{"formula": "ordered Co₂As₀.₇₅P₀.₂₅", "sg": "Pm", "xc": "DFT-PBEsol", "volume per atom [Å³ per atom]": 11.1}
{"formula": "In₂S₃ (indium sulphide)", "sg": "Imm2", "xc": "DFT-PBE", "volume per atom [Å³ per atom]": 28.0, "experimental value": "In2S3 (R-3c): volume 21.83 Å³/atom (diffraction)"}
{"formula": "bcc cesium", "xc": "DFT-PBEsol", "volume per atom [Å³ per atom]": 108.1, "experimental value": "volume 110.45 Å³/atom (5 K, diffraction)"}
{"formula": "ordered Ge₀.₅Si₀.₅O₂", "sg": "C222₁", "xc": "SevenNet-l3i5 (machine-learned potential)", "volume per atom [Å³ per atom]": 15.4}
{"formula": "GeN₈Si₂SnZn₄", "sg": "P1", "xc": "DFT-PBE", "volume per atom [Å³ per atom]": 11.6}
{"formula": "ZrTiSeS3", "sg": "Amm2", "xc": "MACE-MPA-0 (machine-learned potential)", "volume per atom [Å³ per atom]": 22.3}
{"formula": "As₃Ga₃In₂P₂", "sg": "Cm", "xc": "PET-OMat-S (machine-learned potential)", "volume per atom [Å³ per atom]": 24.7}
{"formula": "Ni2GeSi", "sg": "Pmc21", "xc": "DFT-PBE", "volume per atom [Å³ per atom]": 13.0}
{"formula": "Cs2Al2As2O7", "sg": "Imm2", "xc": "MACE-MPA-0 (machine-learned potential)", "volume per atom [Å³ per atom]": 19.6}
{"formula": "Cd₂EuHg₂Lu₃", "sg": "P4̄m2", "xc": "DFT-PBE", "volume per atom [Å³ per atom]": 25.8}
{"formula": "AlN₃ScY", "sg": "P3m1", "xc": "SevenNet-0 (machine-learned potential)", "volume per atom [Å³ per atom]": 11.6}
{"formula": "HfO₄S₄TiZr₂", "sg": "C2", "xc": "WC", "volume per atom [Å³ per atom]": 17.6}
{"formula": "CoFe₅Pd₃Rh", "sg": "P4mm", "xc": "PET-OMat-S (machine-learned potential)", "volume per atom [Å³ per atom]": 13.3}
{"formula": "As₃GaIn₂", "sg": "Cm", "xc": "PET-OMat-S (machine-learned potential)", "volume per atom [Å³ per atom]": 27.6}
{"formula": "BeAgGaS3", "sg": "P-1", "xc": "DFT (LDA)", "volume per atom [Å³ per atom]": 18.8}
{"formula": "SnHfGeSiO8", "sg": "Pmmm", "xc": "SevenNet-l3i5 (machine-learned potential)", "volume per atom [Å³ per atom]": 10.9}
{"formula": "Al₂CO (aluminum monoxycarbide)", "sg": "P6̄m2", "xc": "MACE-MPA-0+D3(BJ) (machine-learned potential)", "volume per atom [Å³ per atom]": 10.8}
{"formula": "ordered HgSe₀.₇₅S₀.₂₅", "sg": "P4̄3m", "xc": "PET-OMAD-S (machine-learned potential)", "volume per atom [Å³ per atom]": 27.9}
{"formula": "Se (selenium)", "sg": "Pbam", "xc": "SevenNet-l3i5 (machine-learned potential)", "remark": "doubtful: it relaxed to a cell whose proportions differ from the given one's by over 8%", "volume per atom [Å³ per atom]": 26.5, "experimental value": "Se (P21/c): volume 28.47 Å³/atom (173 K, diffraction)"}
{"formula": "N₄O₃Si₃Y₂", "sg": "P4̄2₁m", "xc": "DFT-PBE", "volume per atom [Å³ per atom]": 12.0}
{"formula": "Ta₂O₅ (tantalum(V) oxide)", "sg": "Pbam", "xc": "MACE-MPA-0 (machine-learned potential)", "remark": "doubtful: it relaxed to a cell whose proportions differ from the given one's by over 8%", "volume per atom [Å³ per atom]": 17.4, "experimental value": "Ta2O5 (Pmmm): volume 12.73 Å³/atom (diffraction)"}
{"formula": "zinc-blende BP", "sg": "F-43m", "xc": "DFT (r2SCAN)", "volume per atom [Å³ per atom]": 11.7, "experimental value": "volume 11.68 Å³/atom (diffraction)"}
{"formula": "Co₆Fe₂Ni₆PdPt", "sg": "I4mm", "xc": "EAM (force field)", "volume per atom [Å³ per atom]": 11.5}
{"formula": "AsO₁₀PSb₂", "sg": "C2", "xc": "SevenNet-l3i5 (machine-learned potential)", "volume per atom [Å³ per atom]": 13.5}